Computed values

formula	symmetry	method	E$_{f}$ [eV per atom]	observed
YSi$_{2}$	P6/mmm, hexagonal	r2SCAN+rVV10	-0.58	-
β-Na$_{2}$S$_{2}$	-	PET-OMATPES (a learned potential that was trained on r2SCAN), at its own relaxed structure and not DFT's	-1.01	formation enthalpy -398 kJ/mol (powder, 298.15 K, experimental value quoted from the National Bureau of Standards tables)
α-AgGaO2	R-3m	revPBE+D3	-1.19	-
rhombohedral B4C	R-3m	revPBE	-0.03	formation enthalpy -17.1 kcal/mol (298 K)
Pd2MnSn	Fm-3m	DFT-PBE	-0.38	-
Tl$_{2}$Hg$_{3}$S$_{4}$	C2/c, monoclinic	r2SCAN+D4	-0.32	-
defect chalcopyrite ZnGa$_{2}$S$_{4}$	-	RPBE	-0.70	-
gamma-CuI	F$\bar{4}$3m, cubic	B3LYP	-0.41	formation enthalpy -67.8 kJ/mol (marshite, 298 K)
inverse spinel MgIn$_{2}$S$_{4}$	Imma, orthorhombic	B3LYP	-0.99	-
HgF	I4/mmm, tetragonal	MS2	-1.13	formation enthalpy -485.34 kJ/mol for Hg2F2, or -1.2576 eV/atom (298 K)
BaV$_{2}$O$_{5}$(SeO$_{3}$)	Pnma, orthorhombic	DFT (LDA)	-2.42	-
rock-salt CaSe	-	BLYP	-2.13	formation enthalpy -368.2 kJ/mol (single crystal, 298 K)
BaSrTi$_{2}$O$_{6}$	Fm$\bar{3}$m, cubic	DFT-HSE06	-3.24	-
BaMn$_{2}$Sb$_{2}$	I4/mmm, tetragonal	r2SCAN0	-0.93	-
hexagonal Ti$_{5}$Si$_{3}$	-	HSEsol	-0.87	formation enthalpy -580 kJ/mol (298 K)
EuWO4	I41/a	PBE+U	-2.77	-